DFT results

At the r2SCAN+rVV10 level, europium magnesium fluoride (EuMgF₄) (Cmc2₁) shows a calculated least direct gap of 0.57 eV. At the HSE06 level, potassium sodium arsenide (K₂NaAs) (F-43m) shows a calculated least direct gap of 1.23 eV. At the HSE06 level, sodium beryllium aluminum selenide (NaBe₂AlSe₄) (I-4) shows a calculated least direct gap of 3.32 eV, a density of 3.76 g/cm³ and an energy above competing phases of 128 meV/atom. According to HSE06, Pb₇S₂Br₁₀ (Pm) has a calculated least direct gap of 2.90 eV. In the lab, Pb7S2Br10 (Th7S13 type, P63/m) shows an optical gap of 2.0 eV (approximate value, reflection spectra). At the r2SCAN level, KOsO2(OH)2 (P21) shows a calculated least direct gap of 0.31 eV. According to HSE06, cesium sodium silver telluride (CsNaAg₄Te₃) (P4/mmm) has a calculated least direct gap of 1.15 eV. At the PBE level, cesium yttrium cadmium selenide (CsYCdSe₃) (Cmcm) shows a calculated least direct gap of 2.10 eV. Experimentally, it has an optical gap of 2.54 eV (for light along the 11.1 Å axis, at an unstated temperature, by optical absorption, on a single crystal). According to r2SCAN+rVV10, barium strontium chloride (BaSr₂Cl₆) (I4/mmm) has a calculated least direct gap of 5.33 eV.